Compound; Space group; System; Theory; Remark; Volume [Å³/atom]; expt.
alpha-PbO2-type SnO2; Pbcn; +1.2% uniaxial strain along [001]; HSE; -; 11.9; unstrained SnO2 (P42/mnm): volume = 11.92 Å³/atom (diffraction)
VK2FCl4; P4/mmm, No. 123; -; GGA-PBEsol; -; 24.9; -
AlCu5Co2; R-3m, No. 166; uniaxial strain ∥ [0001]: +1.5%; MACE-MPA-0 (machine-learned potential); -; 12.2; -
Au3AgPd4V4; C2, No. 5; -1% equibiaxial strain in (001); GGA-PBEsol; -; 14.5; -
Nb7C2N5; Immm, No. 71; Immm atomic arrangement with 48% mixed pairs; r²SCAN; -; 10.9; -
AlGaPd2Sr; I-4m2, No. 119; -; TM; -; 19.8; -
Sn3Ni4CoY2; P-4m2, No. 115; -; PET-OMat-S (machine-learned potential); -; 18.1; -
SnMoS2Se2; C2/m, No. 12; -; vdW-DF3-opt2; -; 22.0; -
W3CrTa4N4; I4mm, No. 107; +1.5% equibiaxial strain in (001); HISS; -; 12.1; -
Zn4AuPt3; P4/mmm, No. 123; uniaxial strain ∥ [100]: +1.5%; r²SCAN; -; 14.6; -
Zr4AlIn; Cm; -; PET-OMat-S (machine-learned potential); -; 21.6; -
vacancy-ordered double perovskite PtCs2Cl6; -; -; PET-MAD-S 1.6 (machine-learned potential); -; 30.7; volume = 29.35 Å³/atom (diffraction)
ordered Sn0.5Ge0.5P; I-42d, No. 122; -; r²SCAN; -; 22.7; -
NiCoCu6; P-6m2, No. 187; -; PET-OMat-S (machine-learned potential); -; 11.5; -
ordered Si0.5Ge0.5S2; I-4, No. 82; -2% equibiaxial strain in (100); r²SCAN; -; 22.5; -
Sc3GeN2; P63/mmc, No. 194; under 6 GPa; r²SCAN; -; 13.6; -
face-centered cubic Ag; -; +1.5% equibiaxial strain in (111); MS-PBEl; doubtful: the k-mesh, or the interpolation on it, may be too coarse; 17.5; unstrained Ag (Fm-3m): volume = 17.06 Å³/atom (diffraction)
NiCo4Ru; P3m1, No. 156; -; GGA-PBEsol; -; 11.0; -
SnAgCs2Br5Cl; I4mm, No. 107; -; r²SCAN; -; 33.8; -
IrCuO4; I41md; -; PET-OMat-S (machine-learned potential); -; 10.6; -
Pd2PtAl5; I4/mmm, No. 139; -; rev-vdW-DF2; -; 14.7; -
W7Hf2; P-3m1, No. 164; -2% equibiaxial strain in (0001); GGA-PBEsol; -; 16.1; -
ZnLi2GeS2Se2; Fmm2, No. 42; -; DFT-LDA; -; 20.5; -
AlB2-type HfB2; -; -; DFT-LDA; -; 9.5; volume = 9.90 Å³/atom (diffraction)